According to hybrid DFT (HSE06), layered perovskite K2SrTa2O7 (uniaxially strained by -3% along [110], zero transverse strain) has a calculated minimum direct band gap of 4.147 eV, a reciprocal of the direction-averaged inverse hole effective mass of 1.905 m_0, a strain energy per atom of 11.17 meV/atom and an axial stress under uniaxial loading (tensile positive) of -8.508 GPa. At the RPA@r²SCAN level, the titanium gallium oxide Ti6Ga2O (space group Fm-3m) shows an enthalpy of formation of -0.92 eV per atom. At the DFT (r2SCAN) level, ordered Sn0.5Si2.5N4 (space group Pm) (+4.5% [010]/[001] shear strain) shows a calculated minimum direct band gap of 3.722 eV. At the HSE06+BSE level, Al3GaS4F4 (space group P3m1) shows a binding energy of the first direct exciton of 0.758 eV, an energy of the first bright exciton of 4.493 eV and a RI at 589 nm (incl. excitons) of 2.054. At the DFT (r2SCAN) level, intermetallic Nb3Mo13 (space group Amm2) shows a longest center-to-vertex distance in the Nb coordination polyhedron of 2.772 Å. According to mBJ, 2H delafossite InAgO2 (remark: doubtful) has a reciprocal of the direction-averaged inverse hole effective mass of 1.429 m_0. At the DFT (LDA) level, intermetallic PtCu3Al3 (space group R3m) shows an average DOS within approximately ±0.2 eV of the Fermi level of 0.337 states/eV per atom. At the SOGGA level, intermetallic Ta3Nb3W4Mo4 (space group Amm2) (Amm2 chemical order, 50% hetero-pairs) shows an average DOS within approximately ±0.4 eV of the Fermi level of 0.637 states/eV per atom. At the r²SCAN+D3(BJ) level, C4H6 (space group C2/m) (biaxially strained by -0.75% in the (001) plane) (remark: doubtful) shows an average volume per atom of 8.6 A^3/atom. According to DFT (PBEsol), RbMgCrCl6 (space group P312) (no spin) has a calculated electronic band gap of 0.00 eV. According to DFT (r2SCAN), zircon-type LuVO4 (space group I41/amd) has a CBM effective mass of 1.18 m_0. According to DD-RSH-CAM, the barium strontium lead oxide Ba3Sr2PbO6 (space group C2) has a calculated electronic band gap of 4.33 eV. According to PET-OMAD-S (machine-learned potential), the platinum zinc indium silicide Pt2Zn4InSi (space group P-6m2) has a c44 of 15.07 GPa, a Hill-averaged Poisson ratio of 0.407, a longitudinal sound velocity vl (polycrystalline) of 3.963 km s⁻¹, a transverse acoustic velocity vT in polycrystalline form of 1.571 km s⁻¹ and a Debye temperature derived from elastic moduli of 209.7 K. According to WC, V2MoO8 (space group Cmm2) has a calculated electronic band gap of 0.75 eV. At the HSE06+D3(BJ) level, V3S3Se2Te (space group P3m1) shows a magnetic moment of 0.34 μB per atom. At the r²SCAN+D3(BJ) level, C4N5S3 (space group P-1) shows a unit-cell parameter a of 4.155 Å, a length of lattice vector b of 8.404 Å, a unit cell dimension c of 9.910 Å, a theoretical density of 2.193 g/cc, a mean nearest-neighbour (NN) spacing of 1.427 Å and a d_min(N–first shell) of 1.322 Å. As measured, it has a = 4.446, b = 8.407, c = 9.671 Å (single crystal, 293 K, single-crystal X-ray diffraction, on the paper's own axes).